Computed values

| Formula | Symmetry | Functional | Remark | Result | experiment |
|---|---|---|---|---|---|
| AlLa₃Te₆ | Cmc2₁ | HSE06 | - | theoretical smallest direct gap 1.92 eV; theoretical band-gap energy (incl. SOC) 1.63 eV | - |
| tetradymite-type Bi₂SeTe₂ | - | HSE06 | - | theoretical smallest direct gap 0.76 eV; theoretical band-gap energy (incl. SOC) 0.19 eV | band gap = 0.3 eV (kawazulite, rhombohedral tetradymite-type, single crystal, 295 K, infrared reflectance with Kramers-Kronig analysis), band gap = 0.29 eV (maximum of Bi2Te3-Bi2Se3 solid solutions, near this composition) |
| F₅FeK₂ | Pnma | r2SCAN+U | - | theoretical smallest direct gap 3.92 eV | - |
| GaNO₂Zn₂ | P6₃mc | HSE06 | - | theoretical smallest direct gap 2.46 eV; density ρ 5.82 g/cm³ | - |
| GeKNdS₄ | P2₁ | HSE06 | 4f levels left out | theoretical smallest direct gap 3.50 eV | - |
| CN₂Na₂ | C2/m | HSE06 | - | theoretical smallest direct gap 4.72 eV | - |
| KNaLaNbO5 | P4/nmm | HSE06 | - | theoretical smallest direct gap 5.12 eV | - |
| Al₅C₃N | P6₃mc | HSE06 | - | theoretical smallest direct gap 2.45 eV | - |
| Au₄CdGe₂S₇ | Cc | HSE06 | - | theoretical smallest direct gap 2.13 eV; theoretical band-gap energy (incl. SOC) 2.06 eV | - |
| Si2Te | Cmcm | r2SCANh | - | theoretical smallest direct gap 0.18 eV; density ρ 3.82 g/cm³; formation energy ΔE_cp relative to the most competing phases 66 meV atom⁻¹ | - |
| InLuO₃ | Ibca | HSE06 | - | theoretical smallest direct gap 3.64 eV | - |
| FHfN | R3̄m | HSE06 | - | theoretical smallest direct gap 3.64 eV; theoretical band-gap energy (incl. SOC) 3.63 eV; density ρ 10.12 g/cm³; formation energy ΔE_cp relative to the most competing phases 62 meV atom⁻¹ | - |
| La₅Mo₂O₁₂ | C2/m | r2SCAN+rVV10 | - | theoretical smallest direct gap 0.28 eV; theoretical band-gap energy (incl. SOC) 0.24 eV | - |
| Cs₂P₄SnZn₃ | Cm | HSE06 | - | theoretical smallest direct gap 0.82 eV; theoretical band-gap energy (incl. SOC) 0.81 eV | - |
| Ca2La2O5 | Cmce | HSE06 | - | theoretical smallest direct gap 4.98 eV; theoretical band-gap energy (incl. SOC) 4.95 eV; density ρ 5.48 g/cm³; formation energy ΔE_cp relative to the most competing phases 159 meV atom⁻¹ | - |
| Ca2MgO3 | P-3m1 | PBE0 | - | theoretical smallest direct gap 6.73 eV; density ρ 3.45 g/cm³; formation energy ΔE_cp relative to the most competing phases 82 meV atom⁻¹ | - |